{"formula": "molybdenum(IV) telluride", "case": "ultrathin sheet", "xc": "HSE06@PBE", "calculated smallest direct gap [eV]": 1.606}
{"formula": "triclinic GaAlO3", "sg": "P1", "case": "cell parameters taken from InAlO3", "xc": "PBE0@PBE", "calculated smallest direct gap [eV]": 4.015, "experiment": "GaAlO3 (alloy, R-3c): band gap 6.45 eV (film, XPS energy-loss onset)"}
{"formula": "monoclinic ordered Ta1.5Nb0.5O5", "sg": "Pm", "xc": "PBE0@PBE", "calculated smallest direct gap [eV]": 5.457}
{"formula": "cubic caesium lead iodide", "case": "at p = 1 GPa", "xc": "r²SCAN", "calculated smallest direct gap [eV]": 1.613}
{"formula": "tetragonal Ga2AlAs3", "sg": "I-4m2", "xc": "PBEsol", "calculated smallest direct gap [eV]": 0.834}
{"formula": "orthorhombic Sr3ZrSn2O9", "sg": "Cmmm", "case": "biaxial ε_∥ = +1%, (010) plane", "xc": "SCAN", "calculated smallest direct gap [eV]": 3.570}
{"formula": "trigonal CdZn3SeTe3", "sg": "P3m1", "xc": "r²SCAN", "calculated smallest direct gap [eV]": 0.701}
{"formula": "orthorhombic AgGaSeTe", "sg": "I2_12_12_1", "xc": "HSE06", "calculated smallest direct gap [eV]": 1.258}
{"formula": "orthorhombic Ga6AlSb7", "sg": "Imm2", "xc": "LDA", "remark": "doubtful: the gap is so narrow that the bands may be crossed or inverted", "calculated smallest direct gap [eV]": 0.042}
{"formula": "cubic lead hafnium oxide", "xc": "AM05", "calculated smallest direct gap [eV]": 2.407, "experiment": "PbHfO3 (perovskite, Pbam): band gap 3.4 eV (optical measurement)"}
{"formula": "Bi2SeTe2", "case": "sheet, +1% uniaxial strain in its plane, at right angles to a shortest lattice vector", "xc": "HSE06@PBE", "calculated smallest direct gap [eV]": 1.731}
{"formula": "orthorhombic CdZn3Se3Te", "sg": "Pmm2", "xc": "PBE0@PBE", "calculated smallest direct gap [eV]": 2.322}